Calculated properties

| Crystal | Space group | System | observed | Functional | Remark | Net magnetic moment [μB/atom] |
|---|---|---|---|---|---|---|
| BaMnSO | P21/m | (010)-plane biaxial strain: +1% | - | DFT-PBEsol | doubtful: it relaxed to a cell whose proportions differ from the given one's by over 8% | 0.0 |
| vanadium ditelluride | P-6m2 | (0001)-plane biaxial strain: -1% | - | rVV10 | - | 0.3 |
| RhCo2Sn | P4/mmm | - | - | DFT-r2SCAN | - | 0.9 |
| TbRu2B2 | I4/mmm | -1.5% [110] uniaxial strain, lateral dimensions fixed | - | PBEsol+SOC | - | 1.2 |
| TiMnTe4 | P-3m1 | P = 1 GPa | - | HISS | - | 0.5 |
| nickel diantimonide | Fm-3m | at the lattice parameters of PtSb2 | - | optB88-vdW | - | 0.0 |
| FeCoB | Ima2 | - | - | TM | - | 1.1 |
| LiFeCl4 | I-4 | - | - | PBEsol+U | - | 0.8 |
| CoPdAg2In | P3m1 | (0001)-plane biaxial strain: +2.4% | - | PBEsol+SOC | - | 0.4 |
| CrFe4Pt | F-43m | - | - | DFT-r2SCAN | - | 2.6 |
| CeZrPd2Sb2 | C2/m | uniaxial strain ∥ [11-20]: +3% | - | DFT-HSE06 | - | 0.0 |
| TlMnF6 | R-3 | at the lattice parameters of TlCoF6 | - | r2SCAN+rVV10 | doubtful: the run may have ended in a false, metastable or unconverged electronic or spin state | 0.3 |
| GdPt5Al2 | I4/mmm | - | - | DFT-PBEsol | - | 0.9 |
| Ba3Mn2S6 | I4/mmm | - | - | PBEsol+SOC | - | 0.7 |
| LuMn2Si2 | I4/mmm | - | - | LDA+U | - | 0.6 |
| MnSeF | P3m1 | +0.75% shear strain between [11-20] and [1-100] | - | HSEsol | - | 1.3 |
| Heusler Co2FeSn | - | - | Co2FeSn (Fm-3m): saturation moment per atom 1.295 μB (film, 5 K, magnetometry) | DFT-HSE06 | - | 1.5 |
| Mn3PtAs | P-4m2 | - | - | PBEsol+SOC | - | 0.0 |
| CoNiCu | Imm2 | - | - | DFT-HSE06 | doubtful: it relaxed to a cell whose proportions differ from the given one's by over 8% | 1.0 |
| FeNO2F6 | Cmmm | P = 6 GPa | - | rVV10 | - | 0.3 |
| CsCl-type FeV | - | (001)-plane biaxial strain: -3% | unstrained FeV (CuZn type, Pm-3m): saturation moment per atom 0.49 μB (0 K, ordered state) | DFT-HSE06 | doubtful | 0.4 |
| Sc6CuP2 | P-62m | - | - | DFT-r2SCAN | - | 0.6 |
| MnFe2Al3 | P4/mmm | - | - | DFT-HSE06 | doubtful: it relaxed to a cell whose proportions differ from the given one's by over 8% | 1.3 |
| YTi2Mn3 | P4/mmm | - | - | DFT-r2SCAN | doubtful | 1.2 |